Within PBEsol, monoclinic MnCrSi2 (manganese chromium silicide) (space group P21) is found to have a heat of formation of -0.46 eV/atom.
cubic intermetallic CrFe4Rh (space group F-43m) (+0.75% (001) biaxial strain) was studied in LDA (remark: doubtful), where its DOS within ~0.2 eV of EF equals 0.945 states/eV per atom, its spin polarization around the Fermi energy equals 28.47 %, its maximum local spin moment equals 1.571 μ_B, its E_MCA (positive: easy axis, negative: easy plane) equals -0.010 meV atom⁻¹, its K_MCA (> 0 for an easy axis) equals -0.139 MJ/m³ and its orbital magnetic moment μL of the most magnetic species equals 0.012 μ_B.
Zr2WAg (space group P4/mmm) was studied in PBEsol, where its heat of formation equals -0.02 eV/atom.
tetragonal intermetallic PrAgAl3 (space group I4mm) (+1.5% biaxial strain in (100), no Poisson relaxation) was studied in PET-OMat-S (machine-learned potential), where its E_strained − E_unstrained equals 5.093 meV atom⁻¹ and its ⟨σ∥⟩ (tension positive) equals 2.520 GPa.
Within PBEsol, cubic CrFe3Te4 (chromium iron telluride) (space group P-43m) is found to have a net spin moment of 0.95 μ_B/atom.
Ga5Al2P3Sb4 (space group R3m) was studied in SevenNet-0 (machine-learned potential), where its elastic stiffness constant C44 equals 11.82 GPa, its Poisson's ratio (Hill) equals 0.338, its calculated Vickers hardness (empirical relation) equals 2.565 GPa, its longitudinal sound speed in the polycrystalline material equals 3.912 km s⁻¹, its isotropic aggregate VS equals 1.936 km s⁻¹ and its Debye temperature from elastic constants equals 219.2 K.
SrMoF6 (space group Fm-3m) was studied in r²SCAN, where its DOS within ~0.2 eV of EF equals 0.979 states/eV per atom, its spin polarization around the Fermi energy equals 100 % and its maximum local spin moment equals 1.301 μ_B.
Within r²SCAN+rVV10, Cr3AlN2 (space group P63/mmc) (on the lattice of Ti3AlN2) is found to have a DOS within ~0.4 eV of EF of 0.429 states/eV per atom, a spin polarization around the Fermi energy of 22.35 % and a maximum local spin moment of 2.689 μ_B.
Within PBEsol, trigonal Rb2LiCrH6 (rubidium lithium chromium hydride) (space group P-3m1) is found to have a length of lattice vector a of 5.882 angstrom, a c of 4.954 angstrom, a calculated density of 2.640 g/cm^3 and an average nearest-neighbour interatomic distance of 2.003 angstrom.
Ti3Rh2In3 (space group P-62m) was studied in r²SCAN-L, where its DOS within ~0.2 eV of EF equals 0.574 states/eV per atom.
Within HSE06, LuPd3B (space group Pm-3m) is found to have a DOS within ~0.2 eV of EF of 0.431 states/eV per atom.
orthorhombic CrB2 (chromium boride) (space group Cmmm) (90° spiral spin structure) was studied in PBEsol, where its volume equals 7.5 Å³ per atom. Experiment gives CrB2 (P6/mmm) a volume of 7.82 Å³/atom (diffraction).